When the (010) surface of SnHfS3 (Pnma) (7.4 Å film) is calculated with LDA, the electron affinity is 4.62 eV.

When monoclinic ordered K0.5Na0.5HS (Pm) is calculated with PBEsol, the computed band gap is 2.89 eV.

We ran PBEsol on orthorhombic FeNiB2 (Pmn2_1) and found that its lattice constant a is 3.071 Å, its lattice constant b is 5.117 Å, its lattice constant c is 3.938 Å, its density is 7.309 g/cm³, its mean distance to the nearest neighbour is 1.961 Å and its shortest distance between two atoms is 1.851 Å.

Experiment gives NaNbO3 (R-3) a volume of 12.83 Å³/atom (diffraction). We ran PBE on ilmenite sodium metaniobate and found that its volume is 13.3 Å³/atom.

Measurements on Li2AuGa (F-43m) find a = 6.188 Å. We ran r2SCAN on Li2AuGa (F-43m) and found that its lattice constant a is 6.172 Å, its density is 7.927 g/cm³, its mean distance to the nearest neighbour is 2.672 Å and its shortest distance between two atoms is 2.672 Å.

When triclinic Ga4ScAl3O12 (P1) is calculated with PBEsol, the formation energy is -2.54 eV/atom.

We ran r2SCAN on Al2Ga4P2As3Sb (Cm) and found that its mean distance from Ga to its 4 nearest neighbours is 2.456 Å and its mean distance from Al to its 4 nearest neighbours is 2.471 Å.

When Pt (Fm-3m) is measured, the work function is 5.3 eV (electrode metal). When the hcp platinum (11-20) surface (P6_3/mmc) (t_film = 5.5 Å) is calculated with PBE, the work function is 5.60 eV.